Calculated properties

r²SCAN predicts that Cs2ZrF4I2 [P4/mmm] has a density of states at the Fermi level of 0.489 states/eV per atom. revTPSS predicts that TiMo [Cmmm] (under an applied pressure of 16 GPa) has a density of states at the Fermi level of 1.049 states/eV per atom and a mean Fermi velocity of 4.918 10⁵ m/s. r²SCAN predicts that Ta3Co3Ge2Si [P-6] has a density of states at the Fermi level of 0.615 states/eV per atom. GGA-PBEsol gives ruthenium [Fm-3m] a density of states at the Fermi level of 1.052 states/eV per atom and a mean Fermi velocity of 6.903 10⁵ m/s. Measurements on La2CoTiO6 (P21/c) find an ordered moment of 2.88 μB (for Co, 1.5 K, neutron powder diffraction). rev-vdW-DF2+U gives La2CoTiO6 [Fm-3m] a density of states at the Fermi level of 0.218 states/eV per atom, a spin polarisation near the Fermi level of 100 % and a largest spin moment on one atom of 0.876 μB. GGA-PBEsol predicts that YHfZr3AlN2 [P3m1] (under an applied pressure of 5 GPa) has a density of states at the Fermi level of 0.592 states/eV per atom. r²SCAN+rVV10 gives Al3NSb2 [P3m1] ((0001) biaxial strain, ε∥ = -3.6%, ε⊥ = 0) (remark: doubtful) a density of states at the Fermi level of 0.332 states/eV per atom. TPSS gives Ir2TlGe2 [P-3m1] a density of states at the Fermi level of 0.239 states/eV per atom.